Relaxed structures from a DFT study of Pb on Si's site in ZrSiO4 (I41/amd)

They can include metastable forms and reference structures, such as a clean host or a free molecule. Learned potentials proposed many of the starting structures, and made any amorphous part.

A periodic cell (O64PbSi15Zr16, charge +3, atomic moments summing to 0.9 μB), relaxed in r2SCAN with forces of up to 0.49 eV/Å left:
96
Lattice="6.6226 -6.6226 5.988 6.6226 6.6226 5.988 -6.6226 -6.6226 5.988" pbc="T T T"
O 1.14 0.524 2.273
O 1.217 -1.81 2.671
O -1.213 -1.638 2.653
Si -0.004 -1.676 3.739
Zr 3.437 1.672 3.741
O 3.288 -0.433 4.148
O 3.372 -2.885 4.193
O -0.046 -2.873 4.831
O 0.058 -0.428 4.779
Si 3.327 -1.646 5.241
Zr -0.013 -4.944 5.258
O -2.113 -4.933 5.625
O 2.134 -4.938 5.648
O 2.064 1.674 5.56
O 4.52 1.668 5.649
O -4.598 -4.939 5.726
O 4.666 -5.023 5.804
O 2.107 -1.669 6.321
O 4.56 -1.603 6.313
Si 3.309 -5.01 6.739
Si -3.297 -4.947 6.723
Zr -0.005 -1.651 6.715
Zr 6.669 -1.397 6.659
Si 3.254 1.682 6.683
Zr 6.614 4.875 6.743
O 0.006 -3.734 7.149
O 6.614 0.523 7.143
O 6.589 2.888 7.141
O 0.008 -6.175 7.168
O 6.711 -6.133 7.339
O -3.172 -6.17 7.794
O 3.248 -6.187 7.834
O -3.316 -3.744 7.818
O 3.453 -3.744 7.793
O 3.266 0.468 7.772
O 3.282 2.888 7.771
Pb 5.864 -3.881 7.88
Zr -3.287 -8.291 8.233
Zr 3.303 -8.272 8.228
Si 0.026 -4.948 8.218
Zr 3.238 -1.574 8.24
Si 6.608 1.714 8.252
O 7.808 -1.62 8.602
O -1.214 -8.296 8.662
O 1.217 -8.312 8.655
O -1.231 -1.627 8.664
O 1.194 -1.622 8.656
O 5.378 -1.591 8.69
O 7.835 -4.966 9.028
O -1.183 -4.927 9.309
O 1.224 -4.905 9.3
O 5.386 1.67 9.294
O 7.82 1.692 9.316
O 5.294 -5.01 9.486
Si 0.006 -8.289 9.726
Si -0.019 -1.628 9.73
Si 6.643 -1.592 9.74
Zr 3.333 1.683 9.692
Zr 9.894 1.668 9.722
Zr 3.255 -4.994 9.823
O 3.311 -9.506 10.145
O 9.924 -2.86 10.143
O 3.272 -2.847 10.145
O 3.28 -7.07 10.171
O 3.277 -0.396 10.154
O 9.935 -0.412 10.167
O 6.665 -2.903 10.693
O 0.023 -7.016 10.757
O -0.009 -2.848 10.8
O -0.001 -0.42 10.833
O 6.642 -0.409 10.822
O 0.004 -9.479 10.855
Zr 0.052 -11.607 11.017
Si 3.315 -8.295 11.226
Zr 6.518 -4.984 11.236
Zr -0.008 -4.903 11.192
Si 3.299 -1.631 11.224
Si 9.93 -1.641 11.228
O 2.044 -4.953 11.684
O 4.48 -4.983 11.734
O 2.084 -8.298 12.291
O 4.524 -8.267 12.307
O 4.536 -1.67 12.281
O 8.709 -1.652 12.296
O 2.084 -1.603 12.314
O 11.162 -1.629 12.293
Zr 6.629 -1.642 12.723
Si 3.252 -4.965 12.769
O 6.601 -6.184 13.117
O 6.593 -3.736 13.099
O 3.231 -6.183 13.83
O 3.27 -3.744 13.829
Zr 3.322 -8.266 14.228
Si 6.594 -4.952 14.155
O 7.823 -4.951 15.236
O 5.396 -4.958 15.261

A periodic cell (O168PbSi41Zr42), relaxed in r2SCAN with forces of up to 0.12 eV/Å left:
252
Lattice="-13.2452 0 5.988 -6.6226 -13.2452 0 3.3113 3.3113 14.9701" pbc="T T T"
O -4.537 -8.256 0.305
Si -3.316 -4.966 0.748
O -6.663 -12.863 0.913
O -9.914 -12.807 1.825
O -3.33 -6.193 1.817
O -3.311 -3.749 1.824
Pb -6.399 -11.355 2.247
Si -6.623 -4.926 2.249
Zr -3.297 -1.646 2.249
O -5.432 -8.396 2.635
O -7.849 -8.287 2.657
O -5.393 -1.643 2.677
O -1.217 -1.634 2.671
O -12.04 -11.579 3.325
O -7.84 -4.954 3.319
O -5.402 -4.949 3.315
O -7.901 -11.625 3.582
Si -6.635 -8.296 3.735
Zr -9.935 -4.969 3.744
Zr -3.313 -4.963 3.739
Zr -9.93 -11.592 3.79
Si -6.612 -1.648 3.75
O -9.95 -9.494 4.173
O -9.931 -7.057 4.17
O -3.348 -7.069 4.155
O -9.925 -2.874 4.165
O -3.303 -2.878 4.17
O -3.327 -0.442 4.183
O -13.252 -9.499 4.82
O -6.607 -9.522 4.81
O -13.249 -7.068 4.82
O -6.604 -7.067 4.792
O -6.615 -2.874 4.815
O -6.624 -0.431 4.825
O -0.041 -0.482 4.892
Zr -13.258 -11.588 5.245
Si -9.937 -8.276 5.242
Zr -13.245 -4.979 5.249
Zr -6.625 -4.967 5.231
Si -9.93 -1.656 5.24
Si -3.315 -1.663 5.249
Zr -6.645 -11.631 5.376
O -17.805 -11.572 5.668
O -15.352 -11.566 5.687
O -11.18 -11.583 5.688
O -11.153 -4.97 5.666
O -8.715 -4.967 5.664
O -4.534 -4.965 5.654
O -2.094 -4.972 5.653
O -8.741 -11.593 5.771
O -15.351 -8.311 6.321
O -11.154 -8.275 6.319
O -8.713 -8.285 6.311
O -4.53 -8.291 6.321
O -11.148 -1.67 6.31
O -8.711 -1.652 6.313
O -4.538 -1.661 6.317
O -2.103 -1.668 6.332
Si -16.581 -11.6 6.744
Zr -13.245 -8.284 6.736
Zr -6.622 -8.28 6.734
Si -9.934 -4.965 6.737
Si -3.314 -4.965 6.724
Zr -6.626 -1.657 6.741
Zr -13.244 -1.65 6.698
Si -9.982 -11.585 6.784
O -6.633 -6.192 7.144
O -6.632 -3.752 7.149
O -13.236 -10.369 7.169
O -6.637 -10.365 7.207
O -13.254 -6.201 7.164
O -13.242 -3.76 7.166
O -6.616 0.436 7.169
O -0.007 0.422 7.225
O -16.684 -10.395 7.842
O -9.975 -10.361 7.848
O -9.935 -6.185 7.808
O -3.313 -6.185 7.791
O -9.938 -3.746 7.811
O -3.317 -3.746 7.797
O -9.946 0.431 7.822
O -3.357 0.439 7.847
Si -13.215 -11.59 8.236
Zr -16.564 -8.28 8.232
Zr -9.939 -8.272 8.242
Zr -3.307 -8.276 8.23
Si -13.248 -4.977 8.233
Si -6.634 -4.973 8.219
Zr -9.937 -1.652 8.241
Zr -3.315 -1.648 8.239
Si 0.007 1.659 8.276
O -14.478 -8.299 8.66
O -12.035 -8.279 8.66
O -7.846 -8.273 8.655
O -5.406 -8.277 8.657
O -7.843 -1.657 8.654
O -5.407 -1.652 8.659
O -1.219 -1.664 8.663
O -12.024 -1.595 8.675
O -14.431 -11.58 9.308
O -12.009 -11.588 9.322
O -14.472 -4.985 9.301
O -12.029 -4.985 9.306
O -7.85 -4.967 9.296
O -5.411 -4.971 9.28
O -1.216 1.657 9.334
O 1.24 1.664 9.318
O -18.481 -11.843 9.705
Si -13.254 -8.287 9.732
Si -6.627 -8.276 9.729
Zr -9.94 -4.967 9.728
Zr -3.314 -4.946 9.693
Si 0.004 -1.656 9.73
Si -13.251 -1.647 9.742
Si -6.627 -1.649 9.729
Zr -16.45 -11.605 9.838
Zr -9.923 -11.58 9.751
O -3.308 -7.041 10.129
O -3.316 -2.852 10.137
O -16.541 -9.504 10.171
O -9.932 -9.489 10.171
O -9.941 -7.054 10.156
O -9.948 -2.883 10.161
O -9.853 -0.452 10.189
O -3.305 -0.418 10.164
O -13.244 -9.504 10.809
O -6.632 -9.498 10.799
O -13.257 -7.066 10.8
O -6.633 -7.053 10.795
O -13.239 -2.897 10.783
O -6.629 -2.869 10.797
O -6.624 -0.429 10.804
O 0.004 -0.436 10.802
Si -16.561 -8.277 11.231
Si -9.941 -8.267 11.235
Si -3.311 -8.267 11.186
Zr -13.244 -4.976 11.219
Zr -6.627 -4.962 11.207
Si -9.919 -1.674 11.246
Si -3.308 -1.643 11.223
Zr -6.578 1.657 11.242
Zr 0.012 1.654 11.238
O -8.719 -4.968 11.646
O -4.537 -4.892 11.591
O -2.086 -4.883 11.586
O -15.287 -11.595 11.697
O -11.157 -4.972 11.651
O -4.511 1.671 11.666
O -2.079 1.668 11.664
O -17.745 -11.574 11.804
O -4.547 -8.275 12.237
O -15.337 -8.267 12.297
O -11.161 -8.27 12.304
O -8.723 -8.264 12.309
O -11.144 -1.651 12.311
O -8.705 -1.681 12.323
O -4.528 -1.634 12.295
O -2.088 -1.641 12.295
Si -3.309 -4.904 12.645
Zr -13.247 -8.279 12.728
Zr -6.645 -8.276 12.715
Si -9.936 -4.968 12.722
Zr -13.246 -1.679 12.735
Zr -6.62 -1.656 12.726
Zr 0.005 -1.659 12.722
Si -3.291 1.681 12.736
Si -9.873 1.654 12.793
O -6.625 -10.379 13.138
O -13.237 -6.193 13.14
O -6.617 -6.177 13.136
O -13.239 -3.757 13.136
O -6.647 -3.74 13.125
O -13.218 -10.37 13.157
O -6.591 0.436 13.158
O -0.001 0.43 13.151
O -3.293 -6.15 13.64
O -3.311 -3.695 13.744
O -16.47 -10.367 13.845
O -9.922 -10.349 13.806
O -9.937 -6.186 13.796
O -9.934 -3.753 13.798
O -9.858 0.426 13.848
O -3.298 0.46 13.801
Zr -3.354 -8.296 14.08
Zr -9.94 -8.265 14.233
Si -13.238 -4.974 14.211
Si -6.641 -4.952 14.203
Zr -9.924 -1.667 14.238
Zr -3.307 -1.604 14.21
Si -6.595 1.656 14.229
Si 0.001 1.653 14.219
O -14.462 -8.274 14.645
O -5.448 -8.317 14.573
O -5.391 -1.657 14.647
O -1.223 -1.646 14.644
O -12.027 -8.275 14.65
O -7.862 -8.268 14.667
O -12.019 -1.665 14.65
O -7.829 -1.664 14.653
O -14.462 -4.969 15.27
O -12.024 -4.969 15.289
O -7.85 -4.981 15.288
O -5.418 -4.883 15.26
O 1.219 1.635 15.286
O -7.808 1.653 15.305
O -5.377 1.661 15.301
O -1.216 1.668 15.295
Zr -3.327 -4.851 15.604
Si -13.246 -8.278 15.721
Si -6.614 -8.284 15.712
O -3.559 -6.884 15.739
Zr -9.935 -4.971 15.719
Si -6.61 -1.659 15.723
Zr -9.904 1.642 15.732
Zr -3.298 1.684 15.733
O -16.555 -9.499 16.132
O -9.928 -2.89 16.149
O -3.302 -2.828 16.142
O -3.31 -0.4 16.146
O -9.945 -9.486 16.155
O -9.951 -7.052 16.151
O -9.928 -0.458 16.152
O -13.241 -9.496 16.794
O -13.249 -7.056 16.789
O -6.562 -7.058 16.779
O -13.237 -2.873 16.792
O -6.618 -2.875 16.799
O -6.606 -0.438 16.793
Si -9.945 -8.268 17.228
Zr -13.243 -4.962 17.2
Zr -6.621 -4.97 17.209
Si -9.931 -1.673 17.224
Zr -6.605 1.654 17.215
O -11.153 -4.968 17.64
O -8.712 -4.973 17.642
O -11.146 1.599 17.617
O -8.699 1.603 17.616
O -4.521 1.667 17.65
O -15.334 -8.28 18.241
O -11.168 -8.274 18.3
O -11.152 -1.669 18.294
O -8.71 -1.671 18.294
Zr -13.254 -8.272 18.712
Si -9.934 -4.972 18.712
Si -9.924 1.604 18.679
O -13.26 -6.182 19.123
O -13.235 -3.745 19.135
O -6.628 2.881 19.142
O -9.933 2.851 19.683
O -9.925 0.408 19.775
Si -13.246 -4.968 20.2
O -12.028 -1.665 20.638

A periodic cell (O168PbSi41Zr42, charge +2), relaxed in r2SCAN:
252
Lattice="-13.2452 0 5.988 -6.6226 -13.2452 0 3.3113 3.3113 14.9701" pbc="T T T"
O -4.553 -8.279 0.32
Si -3.317 -4.967 0.747
O -7.134 -12.684 1.669
O -10.026 -12.82 1.775
O -3.334 -6.2 1.813
O -3.323 -3.761 1.831
Pb -5.867 -10.895 2.196
Si -6.618 -4.904 2.252
Zr -3.329 -1.673 2.251
O -5.44 -8.493 2.624
O -7.854 -8.188 2.619
O -1.236 -1.766 2.729
O -5.41 -1.642 2.676
O -7.732 -12.055 2.937
O -12.007 -11.577 3.319
O -7.835 -4.953 3.323
O -5.402 -4.956 3.322
Zr -9.923 -11.627 3.648
Si -6.673 -8.313 3.714
Zr -3.309 -4.963 3.748
Zr -9.935 -4.96 3.755
Si -6.625 -1.642 3.754
O -9.882 -9.518 4.117
O -3.349 -7.09 4.145
O -3.31 -0.45 4.142
O -9.938 -7.067 4.156
O -3.337 -2.887 4.175
O -9.954 -2.847 4.194
O -6.673 -9.672 4.617
O -13.246 -9.496 4.812
O -13.244 -7.057 4.823
O -6.576 -7.132 4.806
O -6.619 -2.87 4.818
O -6.625 -0.421 4.825
O -0.02 -0.49 4.9
Zr -13.215 -11.583 5.248
Si -9.91 -8.304 5.206
Zr -6.619 -4.967 5.228
Zr -13.239 -4.947 5.244
Si -3.307 -1.658 5.235
Si -9.96 -1.631 5.274
Zr -6.506 -11.695 5.354
O -8.645 -11.615 5.527
O -15.428 -11.555 5.65
O -11.104 -11.588 5.624
O -11.151 -4.962 5.672
O -8.709 -4.974 5.658
O -4.532 -4.98 5.655
O -2.091 -4.977 5.651
O -18.014 -11.642 6.007
O -15.354 -8.323 6.325
O -11.128 -8.31 6.286
O -8.677 -8.298 6.269
O -4.538 -8.33 6.304
O -8.723 -1.656 6.327
O -2.081 -1.675 6.303
O -4.526 -1.635 6.306
O -11.172 -1.606 6.368
Si -9.847 -11.59 6.657
Zr -13.223 -8.272 6.715
Si -9.926 -4.972 6.736
Si -3.309 -4.966 6.723
Zr -6.62 -1.657 6.737
Si -16.568 -11.651 6.78
Zr -6.61 -8.276 6.752
Zr -13.281 -1.676 6.844
O -13.22 -10.37 7.141
O -6.626 -6.195 7.141
O -6.623 -3.754 7.138
O -6.605 0.451 7.146
O -6.579 -10.378 7.155
O -13.246 -6.186 7.155
O -13.241 -3.742 7.178
O 0.056 0.431 7.213
O -9.834 -10.373 7.741
O -3.213 0.448 7.748
O -9.921 -6.202 7.793
O -3.312 -6.184 7.793
O -9.934 -3.754 7.812
O -3.307 -3.738 7.788
O -16.701 -10.413 7.869
O -9.817 0.415 7.875
Si -13.164 -11.582 8.221
Zr -16.513 -8.253 8.234
Zr -9.918 -8.287 8.203
Zr -3.288 -8.265 8.241
Si -13.246 -4.978 8.24
Si -6.628 -4.969 8.213
Zr -3.295 -1.633 8.212
Si -6.554 -11.573 8.267
Zr -9.914 -1.674 8.265
O -12.016 -8.291 8.633
O -7.822 -8.28 8.637
O -5.388 -1.626 8.644
O -14.455 -8.301 8.65
O -5.386 -8.271 8.657
O -7.821 -1.658 8.653
O -1.198 -1.656 8.66
O -12.037 -1.611 8.695
O -14.366 -11.56 9.315
O -11.939 -11.584 9.274
O -14.471 -4.986 9.301
O -12.024 -4.981 9.303
O -7.845 -4.964 9.289
O -5.405 -4.966 9.274
O -1.158 1.676 9.317
O 1.284 1.687 9.336
O -18.401 -11.921 9.653
Zr -9.86 -11.577 9.689
Si -13.225 -8.293 9.72
Si -6.612 -8.27 9.724
Zr -9.935 -4.981 9.728
Zr -3.311 -4.923 9.687
Si -6.601 -1.636 9.725
Si 0.018 -1.643 9.74
Si -13.252 -1.676 9.775
Zr -16.341 -11.649 9.893
O -9.922 -9.496 10.12
O -9.937 -7.065 10.131
O -3.305 -2.832 10.128
O -3.285 -0.399 10.124
O -16.525 -9.528 10.166
O -3.271 -7.015 10.151
O -9.938 -2.892 10.168
O -9.833 -0.469 10.213
O -13.22 -9.509 10.798
O -6.614 -9.483 10.804
O -13.242 -7.072 10.786
O -6.629 -7.045 10.785
O -13.207 -2.908 10.826
O -6.608 -2.854 10.791
O -6.606 -0.413 10.799
O 0.031 -0.419 10.808
Si -16.558 -8.298 11.228
Si -9.943 -8.28 11.202
Si -3.275 -8.231 11.214
Zr -13.236 -4.987 11.227
Zr -6.631 -4.945 11.197
Si -3.296 -1.613 11.204
Si -9.906 -1.696 11.267
Zr -6.513 1.661 11.25
Zr 0.041 1.667 11.254
O -11.152 -4.975 11.65
O -8.717 -4.965 11.642
O -4.539 -4.874 11.583
O -2.081 -4.862 11.589
O -4.474 1.684 11.642
O -2.046 1.682 11.645
O -15.234 -11.598 11.731
O 2.119 1.738 11.725
O -17.679 -11.591 11.808
O -15.336 -8.268 12.295
O -11.157 -8.282 12.28
O -8.726 -8.272 12.275
O -4.527 -8.232 12.257
O -11.13 -1.654 12.329
O -8.689 -1.686 12.335
O -4.515 -1.598 12.281
O -2.078 -1.605 12.28
Si -3.312 -4.858 12.628
Zr -13.238 -8.282 12.716
Zr -6.666 -8.266 12.693
Si -9.932 -4.959 12.721
Zr -6.605 -1.642 12.727
Zr 0.009 -1.649 12.729
Si -3.26 1.7 12.716
Zr -13.227 -1.7 12.758
Si -9.821 1.655 12.832
O -13.233 -6.2 13.141
O -6.616 -6.169 13.125
O -6.654 -3.726 13.116
O -13.206 -10.364 13.168
O -6.628 -10.362 13.161
O -13.233 -3.767 13.15
O -6.571 0.447 13.172
O 0.031 0.442 13.161
O -3.304 -6.096 13.649
O -3.317 -3.653 13.727
O -9.905 -10.336 13.794
O -9.936 -6.179 13.792
O -9.93 -3.745 13.803
O -3.287 0.483 13.789
O -16.45 -10.356 13.87
O -9.832 0.433 13.881
Zr -3.431 -8.159 14.105
Zr -9.94 -8.254 14.209
Si -13.235 -4.985 14.218
Si -6.659 -4.941 14.185
Zr -3.301 -1.559 14.196
Si -6.591 1.665 14.248
Si 0.008 1.661 14.233
Zr -9.908 -1.654 14.256
O -14.449 -8.269 14.644
O -12.014 -8.269 14.64
O -5.455 -8.314 14.563
O -7.865 -8.238 14.621
O -1.219 -1.642 14.637
O -12.003 -1.659 14.664
O -7.818 -1.639 14.663
O -5.379 -1.644 14.655
O -5.432 -4.863 15.239
O -14.457 -4.971 15.278
O -12.022 -4.97 15.297
O -7.855 -4.969 15.283
O -1.219 1.64 15.295
O -7.801 1.665 15.342
O -5.374 1.674 15.317
O 1.214 1.656 15.33
Zr -3.368 -4.772 15.568
Si -13.229 -8.27 15.71
Si -6.638 -8.284 15.68
Zr -9.938 -4.956 15.719
Si -6.6 -1.635 15.731
Zr -3.302 1.7 15.726
O -3.703 -6.825 15.809
Zr -9.885 1.678 15.795
O -9.928 -9.475 16.147
O -9.93 -7.038 16.148
O -3.276 -2.802 16.139
O -16.517 -9.46 16.159
O -9.92 -2.862 16.162
O -9.921 -0.412 16.196
O -3.312 -0.381 16.15
O -13.22 -9.479 16.802
O -13.229 -7.053 16.788
O -6.578 -7.067 16.755
O -13.23 -2.861 16.802
O -6.621 -2.855 16.803
O -6.602 -0.42 16.813
Si -9.917 -8.257 17.213
Zr -13.242 -4.945 17.202
Zr -6.633 -4.947 17.19
Si -9.925 -1.646 17.24
Zr -6.612 1.662 17.248
O -11.158 -4.961 17.648
O -8.712 -4.964 17.641
O -8.703 1.74 17.723
O -4.539 1.689 17.666
O -11.131 -8.262 18.299
O -15.328 -8.248 18.324
O -11.144 -1.649 18.315
O -8.709 -1.644 18.315
Zr -13.203 -8.267 18.662
Si -9.933 -4.959 18.711
Si -9.922 1.737 18.81
O -13.301 -6.206 19.143
O -13.237 -3.754 19.146
O -6.651 2.923 19.188
O -9.927 0.486 19.846
O -9.955 2.944 19.939
Si -13.26 -4.98 20.209
O -12.021 -1.657 20.65

A periodic cell (O168PbSi41Zr42, charge +4, atomic moments summing to 1.7 μB), relaxed in r2SCAN with forces of up to 0.13 eV/Å left:
252
Lattice="-13.2452 0 5.988 -6.6226 -13.2452 0 3.3113 3.3113 14.9701" pbc="T T T"
O -4.566 -8.347 0.356
Si -3.309 -4.948 0.737
O -7.004 -10.235 0.933
O -9.995 -12.803 1.816
O -3.327 -6.177 1.811
O -3.301 -3.745 1.825
O -7.512 -12.583 2.095
Pb -5.502 -10.528 2.172
Si -6.613 -4.917 2.247
Zr -3.344 -1.673 2.246
O -7.857 -8.194 2.615
O -5.422 -8.388 2.668
O -1.201 -1.689 2.675
O -5.404 -1.631 2.68
O -7.8 -11.871 3.074
O -12.075 -11.579 3.335
O -7.829 -4.963 3.319
O -5.393 -4.963 3.315
Zr -10.093 -11.576 3.74
Si -6.71 -8.277 3.74
Zr -9.929 -4.959 3.748
Zr -3.309 -4.945 3.759
Si -6.626 -1.641 3.751
O -9.907 -9.507 4.14
O -3.316 -7.082 4.149
O -3.277 -0.416 4.149
O -9.933 -7.066 4.156
O -9.932 -2.854 4.178
O -3.306 -2.856 4.16
O -6.665 -9.664 4.595
O -13.26 -9.526 4.814
O -13.242 -7.095 4.817
O -6.602 -7.11 4.827
O -6.612 -2.867 4.814
O -6.625 -0.419 4.823
O -0.033 -0.433 4.839
Si -9.908 -8.288 5.224
Zr -13.237 -5.02 5.216
Zr -6.622 -4.953 5.231
Si -3.289 -1.637 5.237
Zr -13.272 -11.602 5.27
Si -9.934 -1.641 5.256
Zr -6.493 -11.651 5.388
O -8.67 -11.589 5.546
O -15.436 -11.596 5.623
O -4.528 -4.967 5.648
O -2.092 -4.959 5.646
O -11.139 -11.581 5.659
O -11.155 -4.976 5.667
O -8.71 -4.975 5.655
O -18.034 -11.658 6.094
O -15.355 -8.301 6.322
O -11.128 -8.31 6.294
O -8.67 -8.301 6.276
O -4.55 -8.327 6.291
O -8.708 -1.653 6.322
O -2.066 -1.661 6.303
O -11.149 -1.646 6.345
O -4.517 -1.624 6.296
Si -9.857 -11.587 6.685
Zr -13.207 -8.306 6.713
Si -9.928 -4.985 6.731
Si -3.308 -4.961 6.723
Zr -6.605 -1.663 6.739
Si -16.536 -11.709 6.769
Zr -6.609 -8.25 6.779
Zr -13.225 -1.851 6.764
O -6.623 -3.749 7.14
O -13.262 -10.388 7.155
O -6.568 -10.373 7.165
O -13.247 -6.239 7.153
O -6.622 -6.185 7.15
O -13.234 -3.818 7.166
O -6.633 0.442 7.158
O 0.059 0.44 7.208
O -16.585 -10.405 7.825
O -9.848 -10.371 7.761
O -9.919 -6.212 7.792
O -3.313 -6.186 7.785
O -9.94 -3.765 7.806
O -3.31 -3.736 7.789
O -3.225 0.444 7.76
O -9.793 0.399 7.89
Si -13.184 -11.596 8.241
Zr -9.91 -8.292 8.221
Zr -3.291 -8.268 8.231
Zr -16.432 -8.175 8.237
Si -13.243 -5.046 8.245
Si -6.627 -4.96 8.221
Zr -3.292 -1.638 8.222
Zr -9.89 -1.705 8.257
Si 0.065 1.671 8.279
O -12.004 -8.313 8.638
O -7.816 -8.28 8.648
O -12.037 -1.581 8.637
O -5.386 -1.63 8.644
O -14.432 -8.304 8.658
O -5.386 -8.267 8.664
O -7.819 -1.671 8.66
O -1.196 -1.655 8.661
O -14.384 -11.573 9.339
O -11.951 -11.591 9.282
O -14.472 -5.005 9.296
O -12.022 -5.007 9.3
O -7.846 -4.962 9.293
O -5.406 -4.963 9.281
O -1.165 1.673 9.321
O 1.278 1.681 9.348
O -18.476 -11.901 9.547
Zr -9.867 -11.584 9.704
Si -13.2 -8.302 9.733
Si -6.607 -8.273 9.737
Zr -9.93 -4.998 9.729
Zr -3.317 -4.93 9.687
Si -6.595 -1.644 9.73
Si 0.017 -1.648 9.745
Si -13.224 -1.656 9.754
Zr -16.352 -11.702 9.915
O -16.574 -9.534 10.132
O -9.914 -9.504 10.133
O -9.932 -7.074 10.138
O -3.276 -7.022 10.148
O -3.305 -2.842 10.136
O -3.285 -0.408 10.131
O -9.951 -2.904 10.158
O -9.865 -0.489 10.211
O -13.218 -9.517 10.804
O -6.61 -9.487 10.814
O -13.233 -7.075 10.789
O -6.627 -7.051 10.799
O -13.202 -2.886 10.794
O -6.602 -2.862 10.797
O -6.609 -0.421 10.802
O 0.031 -0.427 10.818
Si -16.568 -8.312 11.216
Si -9.94 -8.289 11.211
Si -3.287 -8.238 11.206
Zr -13.235 -4.986 11.225
Zr -6.634 -4.951 11.201
Si -3.298 -1.622 11.21
Si -9.917 -1.719 11.268
Zr -6.512 1.651 11.261
Zr 0.04 1.659 11.26
O -11.156 -4.977 11.646
O -8.72 -4.973 11.644
O -4.545 -4.898 11.594
O -2.089 -4.891 11.601
O -4.472 1.677 11.646
O -15.249 -11.615 11.734
O -2.042 1.676 11.652
O 2.121 1.738 11.732
O -17.679 -11.601 11.776
O -15.345 -8.301 12.28
O -11.155 -8.288 12.286
O -8.722 -8.277 12.286
O -4.528 -8.235 12.268
O -11.147 -1.659 12.319
O -8.699 -1.698 12.331
O -4.516 -1.605 12.288
O -2.081 -1.616 12.29
Si -3.32 -4.872 12.634
Zr -13.244 -8.286 12.713
Zr -6.669 -8.276 12.698
Si -9.938 -4.966 12.719
Zr -6.609 -1.651 12.727
Zr 0.005 -1.659 12.731
Si -3.257 1.696 12.72
Zr -13.231 -1.694 12.76
Si -9.834 1.648 12.834
O -13.246 -6.195 13.134
O -6.619 -6.19 13.14
O -13.24 -3.76 13.139
O -6.661 -3.74 13.122
O -13.212 -10.371 13.167
O -6.619 -10.357 13.168
O -6.575 0.439 13.17
O 0.042 0.439 13.172
O -3.319 -6.098 13.686
O -3.332 -3.669 13.737
O -9.901 -10.341 13.799
O -9.941 -6.185 13.791
O -9.939 -3.751 13.799
O -3.282 0.482 13.797
O -16.476 -10.362 13.864
O -9.858 0.425 13.877
Zr -3.411 -8.151 14.084
Zr -9.945 -8.259 14.206
Si -13.247 -4.98 14.211
Si -6.683 -4.956 14.186
Zr -3.303 -1.56 14.195
Si -6.596 1.657 14.245
Si 0.026 1.665 14.236
Zr -9.912 -1.662 14.254
O -14.457 -8.271 14.629
O -12.02 -8.272 14.635
O -5.41 -8.345 14.636
O -7.853 -8.237 14.635
O -1.217 -1.637 14.642
O -12.008 -1.663 14.663
O -5.38 -1.654 14.654
O -7.823 -1.645 14.658
O -5.454 -4.9 15.247
O -14.466 -4.965 15.277
O -12.036 -4.968 15.292
O -7.869 -4.981 15.292
O -7.809 1.656 15.335
O -5.378 1.667 15.314
O -1.197 1.652 15.307
O 1.246 1.678 15.326
Zr -3.429 -4.78 15.557
Si -13.241 -8.272 15.694
Si -6.644 -8.275 15.701
Zr -9.959 -4.96 15.709
Si -6.605 -1.641 15.724
Zr -3.304 1.691 15.72
Zr -9.891 1.669 15.795
O -9.933 -9.482 16.145
O -9.947 -7.044 16.144
O -3.278 -2.821 16.134
O -3.305 -0.39 16.149
O -16.52 -9.469 16.158
O -9.925 -2.875 16.154
O -9.924 -0.42 16.197
O -13.237 -9.483 16.786
O -13.245 -7.057 16.778
O -6.585 -7.076 16.803
O -13.236 -2.867 16.808
O -6.62 -2.863 16.796
O -6.607 -0.428 16.808
Si -9.966 -8.263 17.199
Zr -13.256 -4.948 17.2
Zr -6.66 -4.935 17.199
Si -9.927 -1.661 17.233
Zr -6.611 1.653 17.234
O -11.176 -4.983 17.648
O -8.725 -4.992 17.642
O -8.698 1.736 17.72
O -4.536 1.69 17.659
O -11.166 -8.272 18.287
O -15.34 -8.249 18.327
O -11.143 -1.68 18.311
O -8.709 -1.674 18.307
Zr -13.212 -8.277 18.624
Si -9.95 -4.995 18.705
Si -9.914 1.731 18.802
O -13.311 -6.232 19.157
O -13.275 -3.772 19.16
O -6.656 2.923 19.183
O -9.912 0.447 19.817
O -9.932 2.919 19.961
Si -13.28 -5.002 20.22
O -12.012 -1.663 20.644
